Simulation summary

CaO8P2Zr (C2/m, no. 12) | MACE-MPA-0 (machine-learned potential) (remark: without LO-TO splitting) | highest optical phonon frequency at Γ: 1149 cm-1
ordered In0.2Ga0.8P0.2As0.8 (R3m, no. 160), at 1 GPa | r2SCAN meta-GGA (remark: without LO-TO splitting) | highest optical phonon frequency at Γ: 367 cm-1
GaLuN5Sc3 (R3m, no. 160) | PET-OMat-S (machine-learned potential) (remark: without LO-TO splitting) | highest optical phonon frequency at Γ: 638 cm-1
HfAgZn (P-6m2) | r2SCAN meta-GGA (remark: without LO-TO splitting) | highest optical phonon frequency at Γ: 199 cm-1
ordered In0.5Ga0.5Se0.5Te0.5 (P3m1, no. 156) | vdW-DF3-opt1 (remark: without LO-TO splitting) | highest optical phonon frequency at Γ: 249 cm-1
ordered In0.8Al0.2P0.6Sb0.4 (Imm2, no. 44), at 4 GPa | r2SCAN meta-GGA (remark: without LO-TO splitting) | highest optical phonon frequency at Γ: 391 cm-1
zircon-type O4VY, shear strain of +4.5% between the [001] and [100] directions | HISS+SOC (remark: without LO-TO splitting) | highest optical phonon frequency at Γ: 974 cm-1; vs experimental value: unstrained O4VY (I41/amd): highest zone-centre phonon = 891 cm⁻¹ (powder, FT-Raman)
CoNi3 (R-3m) | EAM (force field) (remark: without LO-TO splitting) | highest optical phonon frequency at Γ: 309 cm-1
ordered AlP0.5As0.5 (P-4m2, no. 115), at 2 GPa | GGA-PBEsol (remark: without LO-TO splitting) | highest optical phonon frequency at Γ: 428 cm-1
Sc3AsS2Se4 (Cm), +2.25% uniaxial strain along [010] | rVV10 (remark: without LO-TO splitting) | highest optical phonon frequency at Γ: 301 cm-1
OSr (P6_3/mmc, no. 194), using the BaO cell parameters | PET-OMAD-S (machine-learned potential) (remark: without LO-TO splitting) | highest optical phonon frequency at Γ: 268 cm-1; vs experimental value: unstrained OSr (Fm-3m): highest zone-centre phonon = 227 cm⁻¹ (infrared dielectric response)
Pt2ScSi2 (I4/mmm, no. 139), using the ScNi2Si2 cell parameters | r2SCAN meta-GGA (remark: without LO-TO splitting) | highest optical phonon frequency at Γ: 757 cm-1